DFT results

Crystal	Space group	System	Theory	Remark	Result	experiment
tetragonal TlMg3Hg4Cd8S16	P-42m, No. 111	-	HSEsol	-	net magnetic moment 0.00 μB/atom	-
(103) tetragonal Y2Pb3O2 surface	I4/mmm, No. 139	-	r²SCAN	-	surface energy 0.57 J/m2	-
BiAsO3	I41md	-	r²SCAN	-	volume 17.2 Å³/atom	-
LiMgCd3InO6	C2/c	-	r²SCAN	-	formation energy -1.74 eV/atom	-
rhombohedral MgNiGe3O8	R-3m, No. 166	-	r²SCAN	-	formation energy -1.83 eV/atom	-
BaBeSi	P63/mmc	-	r²SCAN+rVV10	-	calculated band gap 0.00 eV	-
tetragonal NH4In4I5	P-4, No. 81	-	r²SCAN	-	bulk modulus 12 GPa	-
(001) tetragonal Hf5BN4 surface	I4/m, No. 87	-	r²SCAN	-	work function 2.60 eV	-
Hf4Ir2Pd2Sn2SbAs	C2	-	r²SCAN	-	net magnetic moment 0.00 μB/atom	-
orthorhombic RbKAl2Ta2O6F6	Imm2, No. 44	He interstitial	r²SCAN	in a cell of 18 atoms	binding energy of one added He atom -0.21 eV; volume that one added He atom takes up 3.4 Å³	-
monoclinic Sr7Si21N32	Pm, No. 6	-	r²SCAN	-	volume 12.1 Å³/atom	-
triclinic Ba3MoO6	P1, No. 1	-	HSE	-	calculated least direct gap 3.60 eV	-
trigonal Ir5Pt6Cu4	P-3m1, No. 164	-	r²SCAN	-	energy above competing phases 38 meV/atom; cohesive energy 5.74 eV/atom; states at Fermi level 0.68 per eV per atom	-
perovskite SrBiO3	-	-	r²SCAN	-	volume 15.5 Å³/atom	volume 15.38 Å³/atom (diffraction)
hexagonal Zr6AlSn	P-6m2, No. 187	-	r²SCAN	-	elongation of the equilibrium shape 1.02; flatness of the equilibrium shape 1; mean surface energy of the equilibrium shape 1.67 J/m²; formation energy of a 5 nm particle -0.054 eV per atom; sphericity of the equilibrium shape 0.95	-
triclinic MnZn5In11AlSn6Sb24	P1, No. 1	-	r²SCAN+rVV10	-	volume 32.8 Å³/atom	-